With r2SCAN+U, we obtain for La4Fe3O12 (C2) a cell volume per atom of 13.8 Å3/atom.

With HSE, we obtain for Cs5Al2F11 (P4mm) a calculated direct band gap of 6.44 eV.

With r²SCAN, we obtain for FePtO₄ (P2₁/m, no. 11) a net magnetization of 0.00 Bohr magnetons per atom.

Calculations on SmCrO4 (I41/amd) with r2SCAN+U (remark: 4f levels left out) yield a calculated energy gap of 0.40 eV.

Calculations on Ni₂F₅ (P1̄, no. 2) with r2SCAN+U yield a net magnetization of 0.14 Bohr magnetons per atom.

With r²SCAN, we obtain for Na₂MnSe₃ (C2/m, no. 12) a maximum atomic magnetic moment μ_max of 3.31 μB, a volume magnetization μ_0M of 0.00 T and a FM stabilisation energy against the most favourable competing order of -5 meV per magnetic atom.

With r²SCAN, we obtain for the CsCl-type AuZn(1 1 1) surface a surface energy of 1.00 J/m2.

Calculations on Eu₃Hg₂ (P4/mbm, no. 127) with r²SCAN yield a calculated density of 8.82 g/cm3, an energy above the lowest-energy combination of other phases of 21 meV atom⁻¹, a crystal binding energy relative to isolated atoms of 1.98 eV atom⁻¹ and a DOS at E_F of 1.28 per eV per atom.

With r2SCAN+rVV10, we obtain for Rb₈Pd₃Sb₈ (C2/m, no. 12) a calculated density of 4.80 g/cm3, an energy above the lowest-energy combination of other phases of 27 meV atom⁻¹ and a crystal binding energy relative to isolated atoms of 2.78 eV atom⁻¹.

With r²SCAN, we obtain for Mg₂Ru (I4/mmm, no. 139) a calculated energy gap of 0.00 eV.

With PBEsol, fully quasi-harmonic, we obtain for Yb₂NiCu (Amm2, no. 38) a mean linear thermal expansion coefficient at 300 K (full QHA, PBEsol) of 13.1 ppm/°C.

With r2SCAN+U, we obtain for Rb5Co2F12 (P4/m) a cell volume per atom of 17.3 Å3/atom.

Calculations on Cs4CuO3 (C2/m) with r²SCAN yield a net magnetization of 0.00 Bohr magnetons per atom.

Calculations on Rb₂NaLuCl₆ (I4/m, no. 87) with GGA-PBE yield a calculated density of 3.19 g/cm3, an energy above the lowest-energy combination of other phases of -11 meV atom⁻¹ and a crystal binding energy relative to isolated atoms of 3.67 eV atom⁻¹.

Calculations on MgMnCl₄ (Fdd2, no. 43) (element: Mn) with r2SCAN+U+V (U and V by linear response) yield a highest r2SCAN+U+V on-site magnetic moment of 4.55 μB.

Calculations on Li₃BiO₄ (I4/mmm, no. 139) with r²SCAN yield a ΔH_f of -1.66 eV atom⁻¹.

With r²SCAN, we obtain for Na₂CuSb (Cmcm, no. 63) a ΔH_f of -0.38 eV atom⁻¹.

Calculations on NaHg₂O₂I (P6₂22, no. 180) with GGA-PBE yield a net magnetization of 0.00 Bohr magnetons per atom.

With HSE, we obtain for Cs₂NbSBr₅ (I4mm, no. 107) a cell volume per atom of 36.8 Å3/atom.

Calculations on KBa₂GdSe₄ (I4/mmm, no. 139) with r2SCAN+rVV10 yield a calculated density of 5.00 g/cm3, an energy above the lowest-energy combination of other phases of 97 meV atom⁻¹ and a crystal binding energy relative to isolated atoms of 4.67 eV atom⁻¹.

Calculations on KReN2 (P63/mmc) with r2SCAN+rVV10 yield a calculated density of 8.89 g/cm3, an energy above the lowest-energy combination of other phases of 29 meV atom⁻¹ and a crystal binding energy relative to isolated atoms of 5.01 eV atom⁻¹.

Calculations on MgBe₂(PO₄)₂ (C2, no. 5) with HSE yield a net magnetization of 0.00 Bohr magnetons per atom.

Calculations on K₃Au₃Sb₂ (R3̄m, no. 166) with r2SCAN+rVV10 yield a net magnetization of 0.00 Bohr magnetons per atom.

With r²SCAN, we obtain for GdScMg6 (Fm-3m) a cell volume per atom of 24.3 Å3/atom.

Calculations on CsAu (Pm3̄m, no. 221) with evGW0 from PBE yield an evGW0 direct band gap of 2.92 eV.

Calculations on CuCo₄O₅ (C2/m, no. 12) with r2SCAN+U yield a calculated direct band gap of 1.09 eV.

Calculations on YRhGa (Pnma, no. 62) with GGA-PBE yield a net magnetization of 0.00 Bohr magnetons per atom.

In experiments on NaLuS2 (R-3m), the volume is 21.49 Å³/atom (293 K, diffraction). Calculations on NaLuS2 (R-3m) with GGA-PBE yield a cell volume per atom of 22.0 Å3/atom.

Calculations on CuMnI₃ (C222₁, no. 20) with r2SCAN+rVV10 yield a G of 10 GPa and an E-modulus of 25 GPa.

Calculations on LaCuGa2 (Cmcm) (no spin) with r2SCAN+rVV10 yield a ΔH_f of -0.51 eV atom⁻¹.

Calculations on Ti2AlB2 (P-6m2) with GGA-PBE yield a ΔH_f of -0.79 eV atom⁻¹.

With r2SCAN+D4, we obtain for W3Te2SeS3 (Cm) a cell volume per atom of 21.0 Å3/atom.